Computed values

tetragonal La2FeAlO6 (P4/mmm) (at a pressure of 8 GPa) was studied in DFT (PBEsol), where its theoretical band-gap energy equals 0.00 eV.
TlAl2CP (P4mm) was studied in DFT-LDA (remark: without LO-TO splitting), where its top zone-centre optical mode equals 629 cm-1.
RbNbWO6 (Imma) was studied in HSE06@PBE, where its theoretical minimum vertical band gap equals 4.666 eV.
Within DFT (PBEsol), cubic silver sulfide (Fm-3m) (remark: doubtful) is found to have an incompressibility of 82 GPa.
Within r2SCAN meta-GGA, tetragonal scandium phosphate (I-4) (+2.4% biaxial strain parallel to (001), zero out-of-plane strain) is found to have a theoretical band-gap energy of 5.36 eV. Experimentally, unstrained ScPO4 (I41/amd) has a band gap of 7.2 eV.
Within DFT (PBE), rhombohedral Cd2InGa3O8 (R-3m) (+2.4% biaxial strain parallel to (0001), zero out-of-plane strain) is found to have a theoretical band-gap energy of 1.25 eV.
Within MACE-MPA-0 (machine-learned potential), orthorhombic molybdenum tetraboride (Immm) is found to have a modulus of rigidity (Hill average) of 211.0 GPa, a Young's modulus (Voigt–Reuss–Hill average) of 503.3 GPa, a frequency of the highest optical mode at Γ in the computed cell of 833.4 cm-1, a polycrystalline Poisson's ratio ν (Hill average) of 0.193, a longitudinal wave velocity of the polycrystalline aggregate of 10.18 km/s and a transverse acoustic velocity vT in polycrystalline form of 6.281 km/s.
Within GFN1-xTB (tight binding), Cu2ClI (P3m1) is found to have a softest optical mode frequency at q = 0 (negative if unstable) of 45.82 cm-1.
Within DFT (PBEsol), tetragonal Hf4CAs4 (I4/mmm) is found to have an average volume per atom of 25.2 Å³/atom.
orthorhombic SnC3O8 (Cmmm) was studied in DFT (PBE) (remark: doubtful: it includes the strain energy of another functional's geometry), where its heat of formation equals 0.22 eV atom⁻¹.
Sc2ZrAs2Se2 (Pmmm) (+2% biaxial strain in the (001) plane, other dimensions held) was studied in PET-OMAD-S (machine-learned potential), where its E_strain equals 11.90 meV/atom and its average in-plane normal stress (+ tensile, − compressive) equals 4.166 GPa.
tetragonal PZT 50/50 (P4/mmm) (initial symmetry P4/mmm) was studied in r2SCAN meta-GGA, where its average volume per atom equals 13.3 Å³/atom.
Within DFT (PBE), rhombohedral La2ScAlO6 (R-3) is found to have an a-axis length of 5.615 Å, a c of 13.53 Å, a volumetric mass density of 6.009 g/cc and a mean nearest-neighbour distance of 2.046 Å.
Within DFT (PBEsol), orthorhombic lead aluminate (Ama2) is found to have a conduction-band effective mass of 0.97 m₀.
monoclinic Cs4PdNiSb4 (C2/m) was studied in DFT (PBEsol), where its average volume per atom equals 37.0 Å³/atom.
CsRbZrCl6 (F-43m) (+0.8% uniaxial strain along [110]) was studied in PET-OMAD-S (machine-learned potential), where its E_strain equals 0.098 meV/atom and its uniaxial stress (+ tensile, − compressive) equals 0.120 GPa.